MgCd2Zn2Te5 [I-4m2] was studied in PET-MAD-S 1.6 (machine-learned potential), where its Voigt–Reuss–Hill shear modulus equals 17.18 GPa, its polycrystalline Young's modulus (Hill) equals 45.20 GPa, its elastic stiffness coefficient c11 equals 68.31 GPa, its elastic stiffness coefficient c12 equals 19.53 GPa, its elastic stiffness coefficient c13 equals 33.42 GPa and its elastic stiffness coefficient c33 equals 57.37 GPa.
Within HSE06+D3(BJ), AlGa3S4F4 [P3m1] is found to have a cell volume per atom of 18.9 A^3/atom.
Within r2SCAN+SOC, Ag3GeS4 [I-42m] is found to have a heat of formation of -0.25 eV/atom.
Nb4CN [P-3m1] was studied in vdW-DF-C09, where its cell volume per atom equals 13.7 A^3/atom.
Within BEEF-vdW, Gd2BiO2 [I4/mmm] (-0.5% strain applied along the [001] axis) is found to have a cell volume per atom of 21.6 A^3/atom.
TiNbMoCo [F-43m] was studied in AM05, where its cell volume per atom equals 14.5 A^3/atom.
ZrSi5N8 [R-3m] was studied in PET-MAD-S 1.6+D3(BJ) (machine-learned potential), where its elastic stiffness coefficient c44 equals 189.1 GPa, its Poisson's ratio (Hill) equals 0.197, its v_L (polycrystal) equals 10.93 km s⁻¹, its v_t (polycrystal) equals 6.718 km s⁻¹ and its Debye temperature (elastic) equals 1055 K.
Within HSE06+D3(BJ), CuC4N2H4Cl2 [C2/m] (at 6 GPa) (remark: without LO-TO splitting) is found to have a highest optical phonon frequency at Γ of 3294 cm-1.
Within DFT-PBEsol, NaO3 [Imm2] (remark: without LO-TO splitting) is found to have a highest optical phonon frequency at Γ of 1079 cm-1.
Cd2Mg3ZnTe6 [P1] was studied in DFT-PBEsol, where its average electron effective mass equals 0.12 mₑ.
Experimentally, PbF4 (I4/mmm) has a density of 6.7 g/cm³ (293 K). lead tetrafluoride (PbF4) [I4_1/amd] was studied in DFT-r2SCAN, where its theoretical density equals 7.112 g/cc, its nearest-neighbor distance averaged over all atoms equals 2.091 Å, its lattice parameter a equals 6.635 Å, its cell length c equals 6.007 Å and its mean distance between the lead site and the 6 closest atoms equals 2.160 Å.
K2MnCl5Br [I4mm] was studied in DFT-HSE06, where its lowest optical-branch frequency at the BZ center (negative for an imaginary mode) equals -25.45 cm-1.
Within DFT-HSE06, Mg4Cu3In [P4/mmm] is found to have a calculated band-gap energy of 0.00 eV.
KSiO2H [Cmcm] was studied in SevenNet-0 (machine-learned potential) (remark: doubtful: it relaxed to a cell whose proportions differ from the given one's by over 8%), where its lowest optical-branch frequency at the BZ center (negative for an imaginary mode) equals -102.2 cm-1.
Mg2Zn2S3Se [P3m1] was studied in mBJ, where its calculated band-gap energy equals 3.66 eV.
Within LC-ωPBE, K3RbAg2Bi2 [Pm] is found to have a calculated band-gap energy of 5.21 eV.
ZrVCSi [P-3m1] (same cell size and shape as TiVCSi) was studied in DFT-PBEsol, where its resistivity ρ at 300 K equals 18.4 μΩ cm.
Experimentally, unstrained BeSiN2 (Pna21) has a volume of 8.36 Å³/atom (diffraction). orthorhombic beryllium silicon nitride (biaxially strained by +1.6% in the (001) plane) was studied in PET-OMat-S (machine-learned potential), where its cell volume per atom equals 8.7 A^3/atom.
In3P2Sb [P-4m2] was studied in PET-MAD-S 1.6+D3(BJ) (machine-learned potential), where its cell volume per atom equals 28.1 A^3/atom.
CuHfSn [P6_3mc] (same cell size and shape as CuTiSn) was studied in DFT-HSE06, where its N(E) within ~0.2 eV of E_F equals 0.271 states/eV per atom.
Experiment gives unstrained CoAs2 (P21/c) a volume of 15.42 Å³/atom (diffraction). cobalt diarsenide (CoAs2) [P2_1/c] (+1% strain applied along the [010] axis) was studied in DFT-PBEsol, where its cell volume per atom equals 15.1 A^3/atom.
Ba3PdO4 [I4/mmm] was studied in GAM, where its heat of formation equals -1.72 eV/atom.
Within r2SCAN+rVV10, RbPbTlBr6 [P312] is found to have a cell volume per atom of 38.4 A^3/atom.
Sc4SiSeS2 [P2/m] was studied in DFT-HSE06 (remark: doubtful: it includes the strain energy of another functional's geometry), where its heat of formation equals -1.70 eV/atom.
VGaFe2 [P4/mmm] (on the lattice of VGaRu2) was studied in DFT-PBEsol (remark: doubtful; without LO-TO splitting), where its highest optical phonon frequency at Γ equals 240 cm-1.
titanium orthosilicate (TiSiO4) [I-4] (biaxially strained by -1.5% in the (001) plane) was studied in DFT-r2SCAN, where its cell volume per atom equals 19.9 A^3/atom.
In experiments on unstrained ZnO (adamantine, P63mc), the electron mobility is 200 cm²/(V s) (300 K, Hall mobility). Within PBEsol on HSE06 bands + spin-orbit coupling, ZnO [F-43m] (-0.8% biaxial strain in the (110) plane) is found to have a spherically averaged electron mobility μ_n (300 K) of 400.5 cm²/Vs, a μ_n (∥ strain plane, avg., 300 K) of 396.3 cm²/Vs and a 300 K electron mobility, perpendicular to the plane of strain of 408.9 cm²/Vs.
In the lab, unstrained C (R-3m) shows a volume of 8.74 Å³/atom (diffraction). Within GFN1-xTB (tight binding), rhombohedral graphite (carbon) (+2% strain applied along the [11-20] axis) is found to have a cell volume per atom of 8.7 A^3/atom.
Within DFT-HSE06, Cd4HgTe5 [R3m] (at p = 8 GPa) is found to have a lattice parameter a of 4.427 Å, a cell length c of 54.11 Å, a theoretical density of 6.988 g/cc, a nearest-neighbor distance averaged over all atoms of 2.708 Å and a mean distance between the tellurium site and the 4 closest atoms of 2.709 Å.
Within PET-OMAD-S (machine-learned potential), Sr3VPO8 [R3m] (at 10 GPa) (remark: without LO-TO splitting) is found to have a highest optical phonon frequency at Γ of 1034 cm-1.
Within PET-OMAD-S (machine-learned potential), HfZrTa2Si2 [I4mm] is found to have an elastic stiffness coefficient c44 of 80.95 GPa and a Poisson's ratio (Hill) of 0.363.
Within DFT-r2SCAN, Cu2CdSnS2Te2 [Fmm2] is found to have a heat of formation of -0.36 eV/atom.